First-principles data

BaCuSF (barium copper sulfur fluoride) (P4/nmm) by PET-OMAD-S (machine-learned potential) => bulk modulus B0 64 GPa
C (carbon) (Fd-3m), -0.8% strain applied along the [001] axis by PBE => lowest q = 0 optical phonon frequency ν_opt (minus sign if imaginary) 1307 1/cm
InGaNSb (R3m) by PBE+D3(BJ) => ΔEf 0.12 eV per atom
body-centered cubic rubidium by LDA => c44 2.42 GPa, Poisson's ratio (Hill) 0.380 [expt.: C44 1.71 GPa (cubic, single crystal, 170 K), Poisson's ratio 0.29 (bcc)]
ScP (scandium phosphide) (Fm-3m), keeping the ScAs lattice by r2SCAN => free-carrier plasma energy averaged over all directions 2.150 eV, orientationally averaged ρλ figure of merit 67.57 10⁻¹⁶ Ω m², Poisson's ratio (Hill) 0.186, isotropic aggregate VP 6.970 km s⁻¹, vt (polycrystal) 4.330 km s⁻¹, θD from elastic constants 519.1 K
Nb2TaRu3 (P4/mmm) by PBEsol => ΔEf -0.23 eV per atom
Li2Zn2AsP (P-4m2), superlattice with a 2 + 2 repeat by LDA => ΔEf -0.54 eV per atom
3R-calcium disilicide by AM05 => ΔEf -0.42 eV per atom [expt.: CaSi2 (C12, R-3m): formation enthalpy -151 kJ/mol, or -0.522 eV/atom (298 K)]
antiperovskite Ca3NSb, (111) plane strained biaxially by -3%, remaining dimensions unchanged by r2SCAN => mh* (harmonic average over directions) 0.192 mₑ, strain-induced change in total energy 21.77 meV/atom, average in-plane stress (tensile positive) -5.489 GPa
hcp Li (P63/mmc) by MEAM (force field) => mean atomic volume 21.3 Å3/atom [expt.: volume 21.34 Å³/atom (78 K, diffraction)]
Ti2AlN (P63/mmc), -2.4% biaxial strain in the (0001) plane by WC => D(E) averaged from about 0.2 eV below to about 0.2 eV above EF 0.441 states/eV per atom, strain-induced change in total energy 16.97 meV/atom, average in-plane stress (tensile positive) -9.155 GPa
Ag2InGaTe4 (I-4) by PBE => mean atomic volume 33.9 Å3/atom
potassium yttrium telluride (KYTe2) (R-3m), keeping the KLaTe2 lattice by LDA => mh* (harmonic average over directions) 0.328 mₑ
CuAu-ordered GaAlAs2 (P-4m2) by GW (G₀W₀@PBE) => computed direct gap Eg,dir 1.946 eV
Y4Sb3P (Pm-3m) by PET-OMAD-S (machine-learned potential) => mean atomic volume 27.0 Å3/atom
intermetallic NbTa3 (P4/mmm) by r2SCAN => bulk modulus B0 195 GPa